formula & space group & system & measured & theory & remark & result \\
\hline
trigonal TiWC & P3m1, trigonal & - & - & PBEsol & doubtful & phonon-limited resistivity at 300 K 66.6 μΩ cm \\
trigonal ordered AlP$_{0.5}$Sb$_{0.5}$ & P3m1, trigonal & biaxially strained by -1.5% in the (0001) plane & - & r2SCAN+D3(BJ) & - & energy relative to the unstrained cell 5.836 meV/atom; mean in-plane stress, positive in tension -2.507 GPa \\
hcp Y & P63/mmc & - & resistivity = 72.5 μΩ cm (single crystal, in the basal plane, 298 K), resistivity = 35.5 μΩ cm (along c, 295 K, handbook value), electron–phonon coupling constant = 0.3 (α) & PBEsol & - & resistivity from phonons at 300 K (in the basal plane) 71.15 μΩ cm; resistivity from phonons at 300 K (along c) 32.77 μΩ cm; electron-phonon coupling constant λ 0.671; electrons' mean free path at 300 K 2.159 nm \\
tetragonal ordered ZnS$_{0.5}$Se$_{0.5}$ & P$\bar{4}$m2, tetragonal & biaxially strained by -1% in the (001) plane & - & LDA & - & energy relative to the unstrained cell 1.284 meV/atom; mean in-plane stress, positive in tension -0.951 GPa \\
cubic tin telluride & - & under 6 GPa & SnTe (Fm-3m) at ambient pressure: volume = 31.55 Å³/atom (diffraction) & PBEsol & - & volume 28.1 Å³/atom \\
trigonal SnCdZnTe$_3$ & P3m1, trigonal & - & - & PBEsol & - & density 5.385 g/cm³; mean distance to the nearest neighbour 2.776 Å; lattice constant a 4.442 Å; lattice constant c 12.26 Å; mean distance from the Sn site to its 4 nearest neighbours 3.099 Å \\
antifluorite sodium sulfide & Fm$\bar{3}$m, cubic & - & - & LDA & doubtful & hole mass (harmonic mean over directions) 0.900 m_e \\
Nb2AlC MAX phase & P63/mmc & -4.5% biaxial strain in the (10-10) plane, other dimensions held & - & PBE & - & density of states within about 0.2 eV of the Fermi level 0.356 states/eV per atom \\
cubic CdIn & Fd$\bar{3}$m, cubic & - & - & r2SCAN & - & energy of formation 0.08 eV/atom \\
cubic SnPb$_3$Te$_4$ & Pm$\bar{3}$m, cubic & - & - & PBE & - & bulk modulus 40 GPa \\
zinc-blende gallium phosphide & - & biaxially strained by -2.25% in the (001) plane & unstrained GaP (F-43m): volume = 20.24 Å³/atom (diffraction) & GFN1-xTB (tight binding) & - & volume 22.0 Å³/atom \\
ZnAl2Se4 & I-4 & - & band gap = 3.52 eV (13 K, optical energy gap) & LDA & - & calculated smallest direct gap 2.186 eV \\
tetragonal KLiSe & P4/nmm, tetragonal & biaxially strained by +1.5% in the (110) plane & - & PBEsol & - & lowest optical phonon at the zone centre (negative if imaginary) 89.02 cm⁻¹; mean lattice thermal conductivity at 300 K 3.082 W/(m K); lattice thermal conductivity across the c axis at 300 K 3.758 W/(m K); lattice thermal conductivity along the c axis at 300 K 1.731 W/(m K); mean lattice thermal conductivity at 300 K with a single isotope of each element 3.235 W/(m K) \\
delta-AuSn & P63/mmc & +3% biaxial strain in the (11-20) plane & - & PBEsol & - & density of states within about 0.2 eV of the Fermi level 0.339 states/eV per atom; mean Fermi velocity 11.07 10⁵ m/s; mean in-plane stress, positive in tension 2.635 GPa \\
zinc-blende AlAs & F-43m & -1.2% uniaxial strain along [110] & unstrained AlAs (zinc blende, F-43m): electron mass = 0.71 m_e (density-of-states) & r2SCAN & - & mean electron mass 0.32 m_e \\
cubic zinc selenide & - & under 2 GPa & ZnSe (zinc blende, F-43m) at ambient pressure: highest zone-centre phonon = 205 cm⁻¹ (powder, 300 K, Raman scattering) & PET-OMAD-S (machine-learned potential) & without LO-TO splitting & top optical phonon 219 cm-1 \\
cubic niobium carbide & - & - & C44 = 150 GPa (rock salt, single crystal), Poisson's ratio = 0.227, Debye temperature = 740 K (NaCl type, from elastic constants) & PBEsol & - & elastic constant C44 179.6 GPa; Poisson's ratio (Hill average) 0.221; longitudinal speed of sound in a polycrystal 8.821 km/s; transverse speed of sound in a polycrystal 5.280 km/s; elastic Debye temperature 782.1 K \\
Nb4CN2 & I4/mmm & - & - & PBEsol & - & volume 11.9 Å³/atom \\
trigonal TiTaC & P3m1, trigonal & - & - & PBEsol & without LO-TO splitting & top optical phonon 645 cm-1 \\
scheelite-type NaO4I & I41/a & - & - & PET-OMAD-S (machine-learned potential) & - & elastic constant C44 10.10 GPa; Poisson's ratio (Hill average) 0.315; longitudinal speed of sound in a polycrystal 3.267 km/s; transverse speed of sound in a polycrystal 1.699 km/s; elastic Debye temperature 232.5 K \\
rhombohedral SrCP$_2$ & R$\bar{3}$m, rhombohedral & - & - & PET-OMat-S (machine-learned potential) & - & lowest optical phonon at the zone centre (negative if imaginary) 90.16 cm⁻¹ \\
Ge3Si & P3m1 & -4.5% biaxial strain in the (0001) plane & - & GFN1-xTB (tight binding) & - & volume 22.3 Å³/atom \\
hexagonal Sc$_2$Si & P6$_3$/mmc, hexagonal & - & - & PET-OMAD-S (machine-learned potential) & - & energy of formation -0.63 eV/atom \\
trigonal TiRhAl$_2$ & P3m1, trigonal & - & - & r2SCAN & - & elastic constant C13 104.3 GPa; elastic constant C33 260.1 GPa; elastic constant C44 66.50 GPa; Drude plasma energy (mean over directions) 3.768 eV; Drude plasma energy (in the basal plane) 4.022 eV; Drude plasma energy (along c) 3.201 eV \\
cubic NaAg$_2$ & Fd$\bar{3}$m, cubic & biaxially strained by +1.5% in the (001) plane & - & r2SCAN & - & resistivity times mean free path, ρλ (along c) 13.73 10⁻¹⁶ Ω m² \\
hcp cadmium & P6$_3$/mmc, hexagonal & under 1 GPa & - & r2SCAN & - & density of states within about 0.2 eV of the Fermi level 0.258 states/eV per atom \\
Ta3W3Al2 & R32 & - & - & rev-vdW-DF2 & - & density of states within about 0.2 eV of the Fermi level 0.848 states/eV per atom \\
tetragonal RuAl$_2$ & I4/mmm, tetragonal & - & - & r2SCAN & - & volume 13.7 Å³/atom \\
Mg8Sn3Ge & Pm-3m & - & - & PET-OMAD-S (machine-learned potential) & - & transverse speed of sound in a polycrystal 2.670 km/s; elastic Debye temperature 303.5 K \\
NiAs-type SnCu & P6$_3$/mmc, hexagonal & uniaxially strained by -2% along [0001] & - & PW91 & - & density of states within about 0.2 eV of the Fermi level 0.334 states/eV per atom; mean Fermi velocity 11.89 10⁵ m/s; energy relative to the unstrained cell 3.453 meV/atom; uniaxial stress, positive in tension -2.647 GPa \\
hcp scandium & P6$_3$/mmc, hexagonal & uniaxially strained by -3% along [0001] & unstrained Sc (α, P63/mmc): resistivity = 55 μΩ cm (298 K) & r2SCAN & - & phonon-limited resistivity at 300 K 46.9 μΩ cm \\
tetragonal ordered Sn$_{0.375}$Si$_{0.625}$ & P$\bar{4}$m2, tetragonal & constrained to the Ge$_3$Si$_5$ lattice & - & PBEsol & - & density of states within about 0.2 eV of the Fermi level 0.048 states/eV per atom \\